When Al<sub>4</sub>Ga<sub>3</sub>InN<sub>8</sub> [P1] is calculated with DFT (PBE), the computed band gap E<sub>g</sub> is 2.24 eV.
When a thin (11-20)-oriented layer of ordered Hg<sub>0.5</sub>Cd<sub>0.5</sub>Se (~9 Å thick, outermost Se replaced by S) is calculated with DFT (PBE), the IP is 5.74 eV.
When the (11-20) surface of Al2PSb [P3m1] (6.1 Å film) is calculated with DFT (PBEsol), the EA is 4.64 eV.
We ran DFT (r2SCAN) on ordered PtGe<sub>0.5</sub>Si<sub>0.5</sub> [Pmn2<sub>1</sub>] and found that its lattice constant a is 3.634 Å, its length of lattice vector b is 5.741 Å, its c-axis length is 6.041 Å, its crystal density is 12.94 g/cm3, its ⟨d<sub>NN</sub>⟩ is 2.456 Å and its closest atom–atom distance is 2.418 Å.
When a 2D form of S<sub>2</sub>W is calculated with DFT (PBEsol), the EA is 3.80 eV.
When As<sub>2</sub>Ga<sub>3</sub>N(100) surface [Imm2] (slab thickness = 7.6 Å) is calculated with PBEsol+D3(BJ), the EA is 4.08 eV.
We ran DFT (r2SCAN) on a Ga<sub>Zn</sub> center (site 3 of 5) in CdS<sub>3</sub>Se<sub>3</sub>Zn<sub>5</sub> [P3m1] (Ga doping level: 5%) and found that its lattice constant a is 3.965 Å, its c-axis length is 19.59 Å, its ⟨d⟩ from the doped site to its 4 NNs is 2.483 Å and its relative change in volume per atom is 0.951 %.
When Pt2Pd2GeSi [Cm] is calculated with DFT (PBEsol), the lattice constant a is 7.192 Å, the length of lattice vector b is 3.953 Å and the c-axis length is 13.35 Å.
We ran revPBE on CoFe<sub>2</sub>Pd(110) surface [P4/mmm] (slab thickness = 7.6 Å) and found that its net magnetic moment μ is 1.98 Bohr magnetons per atom.
When C<sub>2</sub>Si<sub>3</sub> [Cm] is calculated with DFT (PBEsol), the computed band gap E<sub>g</sub> is 0.00 eV.
When Ir substituting for Ru in marcasite-type RuAs2 [Pnnm] (1 in 8) is calculated with PET-OMat-S+D3(BJ) (machine-learned potential), the substitution energy is -0.19 eV.
We ran LAK on rock-salt SeSr(110) surface (slab thickness = 6.6 Å) and found that its EA is 2.51 eV. When SeSr (Fm-3m) is measured, the electron affinity is 1.77 eV (temperature dependence of conductivity and thermionic emission).
We ran HSE06@PBE on the (110) surface of chalcopyrite AgGaS2 [I-42d] (8.0 Å film) and found that its computed band gap E<sub>g</sub> is 2.87 eV. In the lab, bulk AgGaS2 (I-42d) shows a band gap of 2.56 eV.
We ran DFT (PBEsol) on NbO<sub>8</sub>TiVW [Pmmm] (remark: doubtful: the cell and its end members may not have kept one structure) and found that its formation energy referenced to the Pmmm phases of TiW<sub>2</sub>NbO<sub>8</sub> and TiV<sub>2</sub>NbO<sub>8</sub> is -30.42 meV per atom.
We ran revTPSS on MoN<sub>2</sub>Ta [Pmm2] and found that its N(E) within ~0.4 eV of E<sub>F</sub> is 0.398 states/eV per atom.
We ran HSE06@PBE on AlGa<sub>3</sub>N<sub>2</sub>P<sub>2</sub>(010) surface [Cm] (slab thickness = 3.5 Å) and found that its computed band gap E<sub>g</sub> is 3.42 eV.
When Al<sub>2</sub>GaP<sub>4</sub>Sc(110) surface [P4/mmm] (slab thickness = 10.3 Å) is calculated with DFT (r2SCAN), the surface energy γ is 0.55 J m⁻².
We ran DFT (r2SCAN) on the (110) surface of AuIn2 [Fm-3m] (11.6 Å film) (remark: doubtful) and found that its N(E) within ~0.2 eV of E<sub>F</sub> is 0.388 states/eV per atom.
When Ge<sub>2</sub>MoSi<sub>2</sub>Ti(100) surface [C2] (slab thickness = 8.4 Å) is calculated with DFT (PBE), the ⟨d<sub>NN</sub>⟩ is 2.561 Å, the film thickness measured between the outermost atomic centers is 7.051 Å and the closest atom–atom distance is 2.538 Å.
We ran DFT (PBE) on a thin (001)-oriented layer of FeMoSi<sub>2</sub> (around 9 Å in thickness, indices relative to the ordered structure's axes) and found that its net magnetic moment μ is 0.36 Bohr magnetons per atom.
We ran DFT (PBEsol) on Al<sub>4</sub>As<sub>5</sub>Ga<sub>4</sub>P<sub>3</sub> [Pm] and found that its lattice constant a is 6.823 Å, its length of lattice vector b is 3.941 Å and its c-axis length is 12.96 Å.
We ran DFT (PBEsol) on a Bi<sub>Sb</sub> center in a sheet of Sb<sub>2</sub>SnTe<sub>4</sub> (on 1 of 8 sublattice sites) and found that its IP is 4.88 eV.
We ran HSE06@PBE on ordered Ga<sub>0.5</sub>Al<sub>0.5</sub>N(11-20) surface [P3m1] (slab thickness = 9.5 Å) and found that its computed band gap E<sub>g</sub> is 3.47 eV.
When the (110) surface of MoCrAl [I4mm] (4.3 Å film) is calculated with SevenNet-l3i5 (machine-learned potential), the surface energy γ is 1.94 J m⁻².